Computed values

Formula & Space group & System & lab value & Method & Remark & Result \\
\hline
FeCo$_2$In & P4/mmm & - & - & LDA & - & mean density of states in a window of roughly ±0.2 eV centred on E$_F$ 0.607 states/eV per atom; ⟨v$_F$⟩ 2.983 10⁵ m/s; spin polarization P close to the Fermi level -23.28 %; largest single-site spin moment (m$_{max}$) 2.688 μ_B; magneto-crystalline anisotropy energy per atom (positive values indicate an easy axis) -0.068 meV/atom; MAE per unit volume (positive for easy-axis anisotropy) -0.880 MJ/m³ \\
monoclinic V2ReS6 & Cm, #8 & - & - & HSE06+D3(BJ) & - & formation energy -1.04 eV/atom \\
La$_2$ScAg & I4/mmm & - & - & GGA-PBEsol & - & volume per atom 26.8 Å³ per atom \\
CuAgPO$_3$ & Pc & - & - & GGA-PBEsol & doubtful & static dielectric constant κ 8.4 \\
ordered Hf$_{0.25}$Zr$_{0.75}$N & C2/m & +0.75% uniaxial strain along [100] & - & r²SCAN & - & first-shell N bond distance (max.) 2.327 angstrom; average Poisson strain -0.211 % \\
C$_9$H$_5$N & P$\bar{1}$ & +1.5% biaxial strain in the (001) plane & - & r2SCAN+D3(BJ) & - & first-shell H bond distance (max.) 1.085 angstrom; ε$_{zz}$ (z normal to the (001) plane) -0.928 % \\
SbInPAs & R3m & - & - & r2SCAN+rVV10 & doubtful: the cells may differ in a second way, such as a distortion that only some of them made, so their differences needn't come from the stated change & volume per atom 30.3 Å³ per atom \\
PdNi$_5$ & P$\bar{6}$2m & - & - & SevenNet-0 (machine-learned potential) & - & C44 60.92 GPa; Hill-averaged Poisson ratio 0.353; isotropic aggregate V$_P$ 5.587 km s⁻¹; polycrystalline transverse sound velocity 2.660 km s⁻¹; θ$_D$ from elastic constants 393.4 K \\
W$_3$Mo$_2$Ru$_3$ & Pm & - & - & M06-SX & - & calculated energy band gap 0.00 eV \\
tetragonal BaTiO$_3$ & P4mm & +2.4% uniaxial strain along [110] & unstrained BaTiO3 (P4mm): a = 4, c = 4.018 Å (diffraction), density = 6 g/cm³ (300 K) & GGA-PBEsol & - & unit-cell edge length a 4.002 angstrom; c-axis lattice parameter 3.987 angstrom; density 6.064 g/cm³; nearest-neighbor distance averaged over all atoms 2.103 angstrom; average Poisson strain -0.728 % \\
tetragonal perovskite SrSnO$_3$ & - & at 3 GPa & - & HSE06 & - & E$_{onset}$ (α = 10 μm⁻¹) 5.448 eV; power reflection coefficient at 589 nm 9.337 %; refractive index n (λ = 589 nm) 1.880; k (589 nm) 0.000; refractive index n (λ = 193 nm) 2.090; k (193 nm) 0.227 \\
Cs$_2$HfO$_3$ & Cmcm & - & - & HSE06 & - & calculated energy band gap 5.46 eV \\
In4AlPSb4 & R3m & - & - & r²SCAN & - & volume per atom 32.1 Å³ per atom \\
V$_2$MoS$_4$Se$_2$ & P$\bar{6}$m2 & - & - & LDA & - & magnetic moment per atom 0.14 μB/atom \\
Na$_2$ZnSnTe$_4$ & I$\bar{4}$ & - & - & PET-OMat-S (machine-learned potential) & - & C44 10.78 GPa; Hill-averaged Poisson ratio 0.344; isotropic aggregate V$_P$ 2.675 km s⁻¹; polycrystalline transverse sound velocity 1.304 km s⁻¹; θ$_D$ from elastic constants 130.6 K \\
Ti$_5$Pb$_3$ & P6$_3$/mcm & - & - & rSCAN & - & mean density of states in a window of roughly ±0.4 eV centred on E$_F$ 0.959 states/eV per atom \\